PBEsol predicts that Cu2NiSn(100) surface (Pmmn) (6.4 Å thick film) has an average nearest-neighbor distance of 2.558 angstrom, a slab thickness d between the centres of the outermost atoms of 4.696 angstrom and a smallest interatomic separation of 2.488 angstrom.

r²SCAN predicts that Br replacing Te (Br(Te)) (next to 3 Hf) in Hf2TiSe4Te2 (P3m1) (with 25% bromine) (remark: doubtful) has a density of states within about 0.4 eV of the Fermi energy of 0.267 states/eV per atom.

PBEsol gives the (0001) surface plane of lutetium oxide (Lu2O3) (P-3m1) (16.9 Å thick film) an average nearest-neighbor distance of 2.196 angstrom, a slab thickness d between the centres of the outermost atoms of 15.41 angstrom and a smallest interatomic separation of 2.121 angstrom.

GFN1-xTB (tight binding) predicts that W3S4Se2 (P3m1) has a computed largest energy gap near the Fermi level of 1.283 eV and a computed energy gap between occupied and unoccupied states of 1.283 eV.

PBE+D3(BJ) predicts that a neutral Te vacancy (V(Te)) (site 2 of 6) in Bi3SbTe6 (Cm) (30-atom supercell, referenced to the pure elements) has a ΔEf of 1.95 eV.

BLYP gives a (001)-oriented slab of CoCu2 (approximately 11 Å thick, with Ag on the outermost Cu sites) a density of states within about 0.2 eV of the Fermi energy of 0.842 states/eV per atom, a spin polarization near EF of -62.69 % and a largest local spin magnetic moment μ_spin of 1.603 μB.

r²SCAN gives a neutral native Sb interstitial (Sb(i)) in In2PSb (R3m) (periodic cell with 28 atoms) a maximum host-atom displacement of 1.924 angstrom.

AM05 predicts that Lu replacing Th (Lu(Th)) in ThPt2 (Fd-3m) (sublattice concentration 1/8) (remark: doubtful: it includes the strain energy of another functional's geometry) has an energy of substitution of -0.44 eV.

CHGNet 0.3.0+D3(BJ) (machine-learned potential) predicts that A-type lanthanum oxide has a volume of 16.3 Å³ per atom. Measurements on La2O3 (Ia-3) find a volume of 18.62 Å³/atom (diffraction).

PET-MAD-S 1.6 (machine-learned potential) predicts that Cu3ZnPd2 (P-3m1) has a volume of 13.0 Å³ per atom.

PET-MAD-S 1.6+D3(BJ) (machine-learned potential) predicts that Sc3In2N5 (R-3m) has a polycrystalline shear modulus in the Voigt-Reuss-Hill approximation of 137.1 GPa, a modulus of elasticity (Hill average) of 336.2 GPa, a C11 of 406.3 GPa, a C12 of 110.4 GPa, a C13 of 99.60 GPa and a C33 of 407.1 GPa.

optB88-vdW gives MgHg3Ge2Se8 (C2) a volume of 27.8 Å³ per atom.

r2SCAN+D3(BJ) predicts that a neutral Sn vacancy (V(Sn)) (next to 4 Sn) in Ge2Sn3 (C2/m) (30-site supercell, μ_Sn at the Sn-rich limit) has a ΔEf of 1.49 eV.

r2SCAN+D3(BJ) gives a two-dimensional crystal of Ge2CO2 (I-4m2) (layer count 2) an E_vac − E_CBM of 5.65 eV.

HSE03 predicts that the (11-20) surface of B2NP (R3m) (8.7 Å film) has an E_vac − E_VBM of 5.14 eV.

r²SCAN predicts that MgZnO2 (I41/amd) has a lattice parameter a of 4.228 angstrom and a c lattice constant of 8.516 angstrom.

mBJ predicts that SrPbZrHfO6 (I-4) (remark: doubtful) has an average electron effective mass of 0.57 m_e.

RPBE gives magnesium silicide (Mg2Si) (Fm-3m) a computed min. direct gap of 2.061 eV. Experiment gives it a smallest direct gap of 2.17 eV.

r2SCAN+D3(BJ) gives Al2SeS (R3m) a computed bandgap of 1.59 eV.

PBE gives Ti replacing Fe (Ti(Fe)) in ScBi2FeO6 (R3) (sublattice concentration 1/4) a lattice parameter a of 5.725 angstrom, a c lattice constant of 14.39 angstrom, a mean dopant-site bond length (CN = 6) of 2.018 angstrom and a change in average atomic volume of 0.273 %.

r2SCAN+rVV10 gives the (010) surface of WMo2 (Cmmm) (13.2 Å film) (remark: doubtful: it includes the strain energy of another functional's geometry) an E_surf of 3.61 J m-2.

optB86b-vdW gives a two-dimensional crystal of 2H-tantalum disulfide (P6_3/mmc) (layer count 3) a WF of 6.12 eV. When TaS2 (P63/mmc) is measured, the work function is 5.6 eV.

RPBE+D3 gives the (0001) surface of β-Si3N4 (P63/m) (7.2 Å film) an E_vac − E_CBM of 3.54 eV. In the lab, Si3N4 (amorphous) shows an electron affinity of 2.1 eV.

HSE06@PBE predicts that a neutral O vacancy (V(O)) (next to 1 Al) in In2GaAlO6 (P-6m2) (periodic cell with 30 atoms) has a computed largest energy gap near the Fermi level of 1.796 eV and a computed energy gap between occupied and unoccupied states of 1.175 eV.